First-principles data

Mo3 Nb2 Ti1 (Cmm2), (100) plane strained biaxially by +2.4% | TPSS | density of states within about 0.2 eV of the Fermi energy 1.079 states/eV per atom
N4 V3 Zr3 (R32) | PBEsol | density of states within about 0.2 eV of the Fermi energy 0.586 states/eV per atom | polycrystalline shear modulus in the Voigt-Reuss-Hill approximation 115.1 GPa | polycrystalline Young's modulus (Hill) 298.4 GPa | elastic stiffness constant C$_{11}$ 406.0 GPa | elastic stiffness constant C$_{12}$ 129.4 GPa | elastic stiffness constant C$_{13}$ 184.1 GPa
B2 V1 (R-3m), constrained to the CrB$_{2}$ lattice | HSE12s+SOC | density of states within about 0.2 eV of the Fermi energy 0.098 states/eV per atom
Ag3 Pt2 Y1 (Imm2) | r²SCAN | density of states within about 0.2 eV of the Fermi energy 0.264 states/eV per atom | directionally averaged bare plasma frequency 3.918 eV | (ρλ)_avg over directions 21.47 10⁻¹⁶ Ω m²
Mg6 Sc1 Y1 (P4/mmm) | HSE06 | density of states within about 0.2 eV of the Fermi energy 0.662 states/eV per atom | elastic stiffness constant C$_{11}$ 84.91 GPa | elastic stiffness constant C$_{12}$ 0.44 GPa | elastic stiffness constant C$_{13}$ 42.83 GPa | elastic stiffness constant C$_{33}$ 39.29 GPa | elastic stiffness constant C$_{44}$ 44.06 GPa
B2 Ru2 Zn1 (P4/mbm), constrained to the MgRu$_{2}$B$_{2}$ lattice | LDA | density of states within about 0.2 eV of the Fermi energy 0.418 states/eV per atom
L10 FePt (P4/mmm) | r2SCAN+SOC | density of states within about 0.2 eV of the Fermi energy 0.623 states/eV per atom | max. atomic spin moment m$_{s}$ 3.231 μB | max. abs. orbital moment on a single atom 0.060 μB [measured: ordered moment 2.8 μB (for Fe, by neutron diffraction, on a bulk sample)]
Pt (Fm-3m) | PBEsol | density of states within about 0.2 eV of the Fermi energy 1.805 states/eV per atom | average v$_{F}$ 4.330 10⁵ m/s | polycrystalline shear modulus in the Voigt-Reuss-Hill approximation 65.43 GPa | polycrystalline Young's modulus (Hill) 182.6 GPa | elastic stiffness constant C$_{11}$ 356.8 GPa | elastic stiffness constant C$_{12}$ 256.0 GPa [measured: shear modulus 62.2 GPa, Young's modulus 169 GPa (resonance), C11 347 GPa (cubic, single crystal, 298 K), C12 251 GPa (fcc)]
Ir1 Se4 Sn1 (C2/m), (100) plane strained biaxially by +0.8% | vdW-DF3-opt2 | density of states within about 0.2 eV of the Fermi energy 0.665 states/eV per atom
Ge4 Mo1 V1 (C2/m) | LDA | density of states within about 0.2 eV of the Fermi energy 0.407 states/eV per atom
As1 Ga3 N2 (I-4m2) | SG4 | density of states within about 0.2 eV of the Fermi energy 0.108 states/eV per atom
S1 Sc4 Se5 (C2/m) | r²SCAN | density of states within about 0.2 eV of the Fermi energy 0.061 states/eV per atom
L10 VIr (P4/mmm), (100) plane strained biaxially by +0.5% | r²SCAN | density of states within about 0.2 eV of the Fermi energy 1.043 states/eV per atom | average v$_{F}$ 4.564 10⁵ m/s | elastic strain energy 1.317 meV/atom | direction-averaged in-plane stress σ$_{ip}$ (positive for tension) 2.920 GPa
Ag₂BeGeTe₄ (I-42m, tetragonal), constrained to the BeAg₂SnTe₄ lattice | LDA | density of states within about 0.2 eV of the Fermi energy 0.323 states/eV per atom
Ag1 Pd1 Sc2 (Fm-3m) | BEEF-vdW | density of states within about 0.2 eV of the Fermi energy 0.868 states/eV per atom | average v$_{F}$ 4.405 10⁵ m/s
N2 Ti1 W1 (P-6m2) | r²SCAN | density of states within about 0.2 eV of the Fermi energy 0.405 states/eV per atom | average v$_{F}$ 5.617 10⁵ m/s